DFT results

When cubic Co4SnS8 (F-43m) is calculated with r2SCAN, the atomic volume is 18 Å³ per atom.

In experiments on HoAs (Fm-3m), the volume is 24.00 Å³/atom (diffraction). When HoAs (Fm-3m) is calculated with r2SCAN, the atomic volume is 24 Å³ per atom.

We ran r2SCAN on tetragonal Nb5Se4 (I4/m) and found that its atomic volume is 19 Å³ per atom.

In experiments on FeP3O9 (Cc), the volume is 12.08 Å³/atom (diffraction). We ran r2SCAN+U on C-type iron(III) metaphosphate and found that its atomic volume is 12 Å³ per atom.

When orthorhombic Hg3Te2S (Cmc2_1) is calculated with r2SCAN+rVV10, the atomic volume is 31 Å³ per atom.

As measured, Cu2CdGeS4 (Pmn21) has a volume of 19.85 Å³/atom (diffraction). We ran r2SCAN on tetragonal copper cadmium germanium sulfide (I-42m) and found that its atomic volume is 20 Å³ per atom.

We ran r2SCAN+rVV10 on rhombohedral CdIn4As4S (R3m) and found that its atomic volume is 28 Å³ per atom.

We ran r2SCAN on CsLi(NH2)2 (P6222) and found that its atomic volume is 12 Å³ per atom.

When tetragonal Ti2CN (P4/mmm) is calculated with r2SCAN, the atomic volume is 10 Å³ per atom.

Measurements on AlV2O4 (Fd-3m) find a volume of 9.82 Å³/atom (diffraction). We ran r2SCAN+U on AlV2O4 (I41/amd) and found that its atomic volume is 10 Å³ per atom.

When monoclinic vanadium diarsenide (C2/m) is calculated with r2SCAN, the atomic volume is 16 Å³ per atom.

We ran r2SCAN on Y5Al3C4 (P4/mbm) and found that its atomic volume is 17 Å³ per atom.

We ran r2SCAN+U on cubic Ba2MnUO6 (Fm-3m) and found that its atomic volume is 15 Å³ per atom.

When tetragonal MgGaN (P4/nmm) is calculated with r2SCAN, the atomic volume is 13 Å³ per atom.

In the lab, NaRhO2 (R-3m) shows a volume of 10.75 Å³/atom (diffraction). When O3-NaRhO2 (R-3m) is calculated with r2SCAN, the atomic volume is 11 Å³ per atom.

When NaNiO2 (C2/m) is measured, the volume is 9.98 Å³/atom (diffraction). When O'3-sodium nickel oxide (C2/m) is calculated with r2SCAN+U, the atomic volume is 10 Å³ per atom.

In the lab, FeTe2 (Pnnm) shows a volume of 21.44 Å³/atom (diffraction). We ran r2SCAN on cubic iron ditelluride (Pa-3) and found that its atomic volume is 25 Å³ per atom.

We ran r2SCAN on Ag5VS4F2 (Amm2) and found that its atomic volume is 19 Å³ per atom.

As measured, NdScO3 (Pnma) has a volume of 12.91 Å³/atom (diffraction). When perovskite neodymium scandate is calculated with r2SCAN, the atomic volume is 13 Å³ per atom.

When Zn(NO3)2·2H2O (P21/c) is measured, the volume is 9.81 Å³/atom (diffraction). When monoclinic Zn(NO3)2·2H2O (P2_1/c) is calculated with r2SCAN+rVV10, the atomic volume is 9 Å³ per atom.

We ran r2SCAN+rVV10 on orthorhombic Ag2HgSnSe2S2 (Fmm2) and found that its atomic volume is 26 Å³ per atom.

We ran r2SCAN+U on monoclinic MnPtAsO6 (C2/c) and found that its atomic volume is 10 Å³ per atom.

We ran r2SCAN on orthorhombic ordered Ba0.5Ca0.5O (Pnma) and found that its atomic volume is 18 Å³ per atom.

In the lab, NaNO3 (R-3c) shows a volume of 12.28 Å³/atom (diffraction). We ran r2SCAN on nitratine (sodium nitrate) and found that its atomic volume is 12 Å³ per atom.